Calculated properties

SrPr11MgBr35 (space group Pm)
functional: hybrid DFT (HSE06)
remark: 4f levels left out
calculated energy gap: 2.2 eV

Ba3PbO (space group Imma)
functional: r2SCAN+rVV10
net spin moment: 0.0 Bohr magnetons per atom

TaHfC2 (space group P6_3/mmc, no. 194)
functional: DFT (r2SCAN)
enthalpy of formation: -0.8 eV per atom

Zn3Ga2N4 (space group P63/mmc)
functional: DFT (r2SCAN)
net spin moment: 0.0 Bohr magnetons per atom

Zr5Sr2N8 (space group Cm, no. 8), (112) face
functional: DFT (r2SCAN)
surface energy per unit area: 1.0 J m-2

Zn2Co7 (space group C2/m, no. 12), (001) face, slab: large
functional: DFT (r2SCAN)
DFT-r2SCAN adsorption energy of atomic oxygen: 0.12 eV

Y2C2Te (space group C2/m, no. 12)
functional: r2SCAN+rVV10
rigidity modulus: 43 GPa
Young's modulus of elasticity: 109 GPa

RuSi64 (space group P-43m, no. 215)
functional: DFT (r2SCAN)
calculated energy gap: 0.4 eV

Zr3BiCa23RbO32 (space group Amm2, no. 38)
functional: r2SCAN0
enthalpy of formation: -3.1 eV per atom

MgSe (space group P6_3/mmc, no. 194)
functional: r2SCAN+rVV10
B0: 68 GPa
experiment: MgSe (Fm-3m): bulk modulus 62.8 GPa (powder, energy-dispersive X-ray diffraction under pressure)

B3AsP2 (space group Imm2, no. 44)
functional: HSE06+D3
calculated energy gap: 1.8 eV

CuPt2Pd5Sr2Si8 (space group C2, no. 5)
functional: DFT (r2SCAN)
net spin moment: 0.0 Bohr magnetons per atom